Computed values

With DFT (LDA), we obtain for the (1 0 1) face of ordered Mg0.2Zn0.8Zr (#123) (film 13.0 angstroms in thickness) (remark: doubtful: it includes the strain energy of another functional's geometry) a surface energy per unit area of 1.89 J/m².
Calculations on Hf9 N24 Ta2 Zr13 (#157) (near configuration) with DFT-PBEsol yield a near-Fermi-level density of states (DOS, window half-width ≈ 0.4 eV) of 0.267 states/eV per atom.
Calculations on the (11-20) face of Cu1 K1 Te1 (#187) (film 15.4 angstroms in thickness) with HISS yield a calculated bandgap of 2.23 eV.
Calculations on a 2D sheet of O4 Pt1 Sn1 with HSEsol yield an electron affinity χ of 4.89 eV.
With DFT-PBEsol, we obtain for a neutral Br vacancy (site 1 of 3) in Ag1 Br3 Pb1 (#6) (35 atoms/cell) a total magnetic moment per cell of 1 μ_B and a maximum spin magnetic moment on a single atom of 0.179 μ_B.
Calculations on the (1 1 0) face of Au4 Ni1 Zn3 (#123) (film 4.4 angstroms in thickness) with DFT-r2SCAN yield a surface energy per unit area of 0.91 J/m².
Calculations on the (10-10) surface of CaCdPb (P-62m) (6.7 Å film) with DFT-PBEsol yield an E_vac − EF of 3.34 eV.
Calculations on the (11-20) face of Cu1 Hf1 Zn1 (#187) (film 6.4 angstroms in thickness) with TASK yield an E_vac − EF of 4.21 eV.
With r²SCAN+SOC, we obtain for Y2C electride (R-3m) (remark: doubtful: the average over energy may be far from the value at the Fermi level itself, and can even change the other way) a near-Fermi-level density of states (DOS, window half-width ≈ 0.2 eV) of 0.771 states/eV per atom.
Calculations on neutral Pt on the Sc site in Pt2 Sc1 Zn1 (#119) (36-atom simulation cell, with respect to the elemental phases) with DFT-PBEsol yield a formation enthalpy of 3.03 eV.
Calculations on the (10-10) face of As1 La4 Te3 (#166) (film 3.8 angstroms in thickness) with DFT-r2SCAN yield a mean nearest-neighbor separation of 3.044 Å, a film thickness t from the outermost nuclear positions of 5.405 Å and a shortest interatomic distance d_min of 2.812 Å.
Calculations on a neutral Rh vacancy in Mg5RhAg (P4/mmm) (28-atom cell) with DFT-r2SCAN yield an average outward displacement of the defect's nearest neighbors of 0.032 Å and a largest displacement of a host atom of 0.126 Å.
With DFT-r2SCAN, we obtain for a neutral Zn vacancy in F6 W1 Zn1 (#148) (32 atoms/cell) an average outward displacement of the defect's nearest neighbors of 0.121 Å and a largest displacement of a host atom of 0.155 Å.
With rVV10, we obtain for a 2D sheet of Nb3 Te8 V1 (#166) (1L) (remark: not the ground state) a magnetization M of 0.21 μB per atom.
With DFT-r2SCAN, we obtain for Ge replacing N (site 3 of 5) in In3 N8 Sc3 Y2 (#12) (1 of 16 replaced) a substitutional energy of 5.82 eV.
Calculations on trivanadium tetrasulfide (#12) with DFT (LDA) (remark: not the ground state) yield a near-Fermi-level density of states (DOS, window half-width ≈ 0.2 eV) of 0.593 states/eV per atom, a spin polarisation near the Fermi level of 6.55 % and a maximum spin magnetic moment on a single atom of 1.644 μ_B.
Calculations on the (001) surface of HfZrSn (P4/nmm) (7.9 Å film) with DFT-PBEsol yield an E_vac − EF of 3.74 eV.
With DFT-r2SCAN, we obtain for Mg1 Pb3 S8 Sn3 Zn1 (#8) (remark: doubtful: it includes the strain energy of another functional's geometry) a ΔE_mix vs. Cm Pb3Mg2Sn3S8 and Cm Pb3Zn2Sn3S8 of 20.56 meV atom⁻¹.
Calculations on the (0 0 1) face of Pt1 Ru6 Ta5 (#71) (film 19.0 angstroms in thickness) with r²SCAN+SOC yield a near-Fermi-level density of states (DOS, window half-width ≈ 0.2 eV) of 0.560 states/eV per atom.
With TM, we obtain for a 2D sheet of Br1 F2 Ge1 Tl1 (#11) (1L) (remark: doubtful: it includes the strain energy of another functional's geometry) a heat of formation of -1.57 eV per atom.
With DFT-HSE06, we obtain for the (1 1 0) face of Co2 Mg1 Zr3 (#123) (film 4.3 angstroms in thickness) a near-Fermi-level density of states (DOS, window half-width ≈ 0.2 eV) of 0.397 states/eV per atom, a spin polarisation near the Fermi level of -29.20 % and a maximum spin magnetic moment on a single atom of 1.466 μ_B.
With DFT-r2SCAN, we obtain for a neutral Te vacancy (site 5 of 10) in Bi3 Ge4 In1 Te10 (#6) (36 atoms/cell) a near-Fermi-level density of states (DOS, window half-width ≈ 0.4 eV) of 0.225 states/eV per atom.
Calculations on tsumgallite (HGaO2) with DFT-r2SCAN yield a heat of formation of -1.72 eV per atom. As measured, it has a formation enthalpy of -705.1 kJ/mol (powder, from solubility measurements and heat-capacity entropy).
Calculations on S replacing O (site 2 of 3) in Ba1 Nb1 O8 P2 (#12) (1 of 24 replaced) with SCAN+rVV10 (remark: doubtful: the average over energy may be far from the value at the Fermi level itself, and can even change the other way) yield a near-Fermi-level density of states (DOS, window half-width ≈ 0.4 eV) of 0.442 states/eV per atom.